Formula; Space group; System; Functional; Volume per atom [Å³ per atom]; measured
tetragonal intermetallic FeIr₂Rh; I-4m2, #119; pressure: 4 GPa; mBEEF; 13.0; -
W3MoS4Te4; P3m1; -3% biaxial strain in the (0001) plane; rVV10; 21.3; -
rhombohedral elemental antimony; R-3m, #166; -; r2SCAN; 31.6; volume 30.14 Å³/atom (diffraction)
monoclinic Mg₂LaGdSc₄Pt₄; C2/m, #12; -; PBEsol; 20.6; -
trigonal KCdSbBr₆; P312, #149; -; PET-OMAD-S (machine-learned potential); 35.1; -
trigonal magnesium cadmium sulfide (MgCd₂S₃); P-3m1, #164; biaxial ε∥ = +3%, (0001) plane; LDA; 19.1; -
TaWV2S8; Pmm2; +1.6% biaxial strain in the (010) plane; HSE06+D3(BJ); 17.5; -
cubic scandium vanadium fluoride (ScVF₆); Fm-3m, #225; -; vdW-DF-cx; 15.3; -
PdRhIn2; P4/mmm; -; r2SCAN; 17.0; -
tetragonal MgGeBi₂; I-42d, #122; -; HSE06; 34.2; -
cubic sodium silver selenide (NaAgSe); F-43m, #216; -; r2SCAN+D3(BJ); 22.4; -
monoclinic Ba₂Bi₂O₂S₃; C2/m, #12; biaxial ε∥ = -1.5%, (100) plane; r2SCAN; 24.5; -
rhombohedral potassium zinc antimonide (K₄ZnSb₂); R-3m, #166; biaxial ε∥ = +1%, (10-10) plane; HSE06; 44.2; -
monoclinic silver lithium cadmium oxide (AgLiCdO₂); C2/m, #12; -; PBEsol; 12.6; -
tetragonal calcium disulphide (CaS₂); I4/mcm, #140; -; PBEsol; 20.1; -
BaSr3Pd; Pm-3m; -; r2SCAN; 46.6; -
Zr3Ti3Te4; Amm2; -; r2SCAN+D3(BJ)-ATM; 23.9; -
cubic intermetallic TiV₂Ru; F-43m, #216; pressure: 6 GPa; LAK; 14.0; -
InGa6P5As2; R3m; -; GFN1-xTB (tight binding); 23.1; -
hexagonal RbBC; P6₃/mmc, #194; -; r2SCAN+D3(BJ); 12.7; -
trigonal Mg₃STe₂; P-3m1, #164; biaxial ε∥ = +1%, (10-10) plane; r2SCAN; 23.6; -
triclinic intermetallic RuAl₇; P-1, #2; -; PBEsol; 15.1; -
trigonal Pb₂TeCl₂; P-3m1, #164; -; LDA; 29.1; -
Pd2Cu2InSn; I4mm; +1.6% biaxial strain in the (110) plane; r2SCAN+rVV10; 16.7; -
cubic intermetallic CaPdCu₄; F-43m, #216; -; LDA; 13.6; -
rhombohedral aluminium monotelluride (AlTe); R3m, #160; pressure: 8 GPa; PBEsol+D3(BJ); 24.7; -
rhombohedral Sn₄GeSeTe₄; R3m, #160; -; PBEsol; 29.1; -
monoclinic lanthanum silver fluoride (La₂AgF₈); C2/m, #12; -; LDA; 15.3; -
RbZn4P2Bi; R-3m; -; HSE06; 23.8; -
GaAs; P4/nmm; -; rev-vdW-DF2; 21.3; GaAs (F-43m): volume 22.59 Å³/atom (diffraction)
Mg2NbPd3; P4/mmm; -; r2SCAN+SOC; 15.7; -
tetragonal intermetallic MgLaY; I4mm, #107; -; PBEsol; 30.0; -